Compound  Space group  System  Method  Remark  Result  observed
monoclinic InSbSeTe2  Cm  V(Sb)× (site 1 of 2), periodic cell with 30 atoms  PBE+D3(BJ)  -  average outward displacement of the defect's nearest neighbors -0.042 Å; displacement d_max of the most displaced host atom 0.409 Å  -
tetragonal AlLa6Mg  P4/mmm  V(Al)×, 32-atom supercell, referenced to the pure elements  DFT (r2SCAN)  -  E_f 2.47 eV  -
Ca2Cd6SiGe  P4mm  -  DFT (PBE)  -  average DOS within approximately ±0.4 eV of the Fermi level 0.388 states/eV per atom  -
InGaAsSb  Pm  neutral In vacancy (site 2 of 3), 24-atom cell, from the pure elements  DFT (PBEsol)  doubtful  E_f 2.69 eV  -
(001)-oriented orthorhombic CsSi surface  Cmcm  d_slab = 11.7 Å  SCAN  doubtful: it includes the strain energy of another functional's geometry  E_surf 0.28 J m-2  -
ZrTa2C3  P-3m1  -  WC  -  average DOS within approximately ±0.4 eV of the Fermi level 0.292 states/eV per atom  -
trigonal Al2GaIn9N12  P31m  -  DFT (PBEsol)  doubtful: the gap is so narrow that the bands may be crossed or inverted  theoretical band gap 0.14 eV  -
(111)-oriented cuprite Cu2O surface  -  d_slab = 9.8 Å  DFT (LDA)  -  VBM depth below vacuum 4.83 eV  ionisation energy = 5.78 eV ((111) face, 90 K, 6 eV laser photoemission)
hexagonal MoSe4Ta  P-6m2  Cu(i)×, periodic cell with 24 atoms  PBE+D3(BJ)  -  displacement d_max of the most displaced host atom 0.217 Å  -
rhombohedral ordered InAs0.8Sb0.2  R3m  -  PET-OMAD-S+D3(BJ) (machine-learned potential)  -  average volume per atom 28.5 Å³/atom  -
tetragonal AlGeNa  P4/nmm  Bi(Ge), on 1 of 8 sublattice sites  DFT (LDA)  doubtful: it includes the strain energy of another functional's geometry  substitution energy E_sub 0.33 eV  -
(010)-oriented monoclinic ordered Ga0.75Al0.25P0.5As0.5 surface  Cm  d_slab = 5.9 Å  DFT (PBE)  -  VBM depth below vacuum 5.32 eV  -
monoclinic ordered Sn0.25Ge1.75C  Cm  Sb(Ge) (site 1 of 7), on 1 of 21 sublattice sites  r²SCAN+D3(BJ)  -  average DOS within approximately ±0.4 eV of the Fermi level 0.090 states/eV per atom  -
MoTe2  -  atomically thin sheet  revTPSS  -  VBM depth below vacuum 4.97 eV  -
tetragonal ordered LiGaSi0.5Ge0.5  P-4m2  -  DFT (PBEsol)  doubtful  average nearest-neighbor distance 2.556 Å; mean Si–neighbor distance (4 nearest neighbors) 2.547 Å  -
InGaSe2  P-6m2  Pb substituting for In, 1 in 8  PBE+D3(BJ)  -  a-axis lattice constant 3.919 Å; length of lattice vector c 16.32 Å; average nearest-neighbor distance at the 4-coordinate dopant site 2.828 Å; volume change per atom 1.359 %  -
(010)-oriented orthorhombic CdCl4Na2 surface  Pbam  d_slab = 17.7 Å  BLYP  -  E_vac − E_CBM 3.67 eV  -
Cu  Fm-3m  (110) surface, 8.7 Å film  DFT (PBEsol)  -  work function Φ 4.46 eV  work function = 4.45 eV (fcc, (110) face)
rhombohedral ordered Al0.5InGa0.5O3  R3  -  LAK  -  electron effective mass m* 0.27 m_0  -
ZnCdS2  P-4m2  -  DFT (LDA)  doubtful: it includes the strain energy of another functional's geometry  energy of mixing ΔE_mix (reference states: CdS and ZnS, both in space group F-43m) 15.40 meV/atom  -
(100)-oriented monoclinic ReW4 surface  C2/m  d_slab = 19.4 Å  DFT (PBE)  -  E_surf 3.50 J m-2  -
monoclinic Mn2O4Sr  C2/c  Ni(Mn) (site 1 of 2), on 1 of 8 sublattice sites  DFT (r2SCAN)  doubtful: it includes the strain energy of another functional's geometry  substitution energy E_sub 2.76 eV  -
trigonal ordered Sc0.5In0.5N  P-3m1  V(N)× (next to 6 Sc), 36-atom supercell, referenced to the pure elements  DFT (LDA)  doubtful: it includes the strain energy of another functional's geometry  E_f 4.10 eV  -
B6N3As2P  P31m  (10-10) surface, 13.4 Å film  DFT (PBE)  -  theoretical band gap 0.27 eV  -